Simulation summary

C in Fd-3m, (1 1 1) surface plane, 16.4 Å thick hydrogen-passivated film; r²SCAN (remark: doubtful: it includes the strain energy of another functional's geometry); surface formation energy with respect to the bulk and H2 molecules: -0.951 J m-2
minrecordite (CaZnC2O6); PBE+D3(BJ); mixing energy relative to CaCO3 and ZnCO3 in the R-3c structure: 3.837 meV/atom
YScTa2O8 in P2, neutral O vacancy (next to 1 Sc, 1 Ta and 1 Y), 24-atom cell; r²SCAN; average outward displacement of the defect's nearest neighbors: -0.030 Å; largest displacement of a host atom: 0.139 Å
MnO in R-3m; HSEsol; calculated widest DOS gap near the Fermi level EF: 2.846 eV; calculated E_LUMO − E_HOMO: 2.846 eV; largest atomic spin magnetic moment: 4.511 Bohr magnetons; vs expt.: ordered moment = 4.61 μB (for Mn, 2 K, neutron powder diffraction); MnO (Fm-3m): band gap = 3.6 eV (298 K)
Ta2W2GeSi7 in Imm2, neutral Si-site vacancy (VSi) (site 4 of 7), supercell of 24 atoms; optB88-vdW; density of states N(E) averaged over approximately EF ± 0.4 eV: 0.382 states/eV per atom
BiSb3Se3Te3 in Cm; MACE-MPA-0+D3(BJ) (machine-learned potential); lowest ω_opt(Γ) (< 0 if imaginary): 40.05 cm⁻¹
CdO, (10-10) film, about 12 Å thick, with Mg for the outermost Cd; DFT-LDA; ionization potential: 5.47 eV
MoSeTe in Pmn21; rVV10; atomic volume: 24.9 A^3/atom